{"formula": "Co", "sg": "Fm-3m", "experiment": "C12 160 GPa (298 K), C44 92 GPa (298 K), Poisson's ratio 0.337 (β (fcc), 298 K); Co (P63/mmc): longitudinal speed of sound 5.73 km/s (298 K), transverse speed of sound 3000 m/s; Co (cubic close-packed (fcc), nanocrystalline, Fm-3m): ordered moment 1.8 μB (film, 21.6 nm, for Co, 300 K, SQUID magnetometry)", "xc": "PBE", "single-crystal elastic constant C12 [GPa]": 170.1, "single-crystal elastic constant C44 [GPa]": 144.3, "maximum local spin moment [Bohr magnetons]": 1.738, "Poisson's ratio (Voigt–Reuss–Hill average)": 0.291, "polycrystalline P-wave velocity [km s⁻¹]": 6.237, "S-wave velocity of the polycrystalline material [km s⁻¹]": 3.388}